DFT results

compound; symmetry; system; functional; remark; result; experiment
Ba2CaMoO6; Fm-3m, no. 225; -; DFT (PBE); -; bulk elastic modulus 111 GPa; -
Mo3ReS8; Pm; -0.8% biaxial strain in the (001) plane; PBE+D3(BJ); -; atomic volume 16.9 Å3/atom; -
SnPb4SSe4; I4mm, no. 107; uniaxial strain ∥ [100]: +0.5%; rev-vdW-DF2; -; atomic volume 28.4 Å3/atom; -
orthorhombic GdScO3; -; -; MS2; doubtful; direction-averaged hole mass mh (harmonic mean) 1.077 m0; -
ZrO2; P42/nmc; +2% uniaxial strain along [100], other dimensions held; revPBE; -; calculated Eg^dir 4.021 eV; ZrO2 (tetragonal, P42/nmc): smallest direct gap = 5.87 eV (film, nanostructure, 5 nm layers in Al2O3 nanolaminate, Al2O3 absorption subtracted, optical transmission and reflection)
Y2PdO4; I4/mmm; -; MACE-MPA-0 (machine-learned potential); -; elastic stiffness constant C44 15.93 GPa; -
Cu2FeSSe2; P3m1; +2% uniaxial strain along [11-20], other dimensions held; DFT (PBEsol); -; total magnetic moment per atom 0.30 μB per atom; -
1T-SnSe2; P-3m1, no. 164; -; rev-vdW-DF2; -; calculated bandgap 0.19 eV; band gap = 1.0 eV (1T layered hexagonal (trigonal), optical absorption)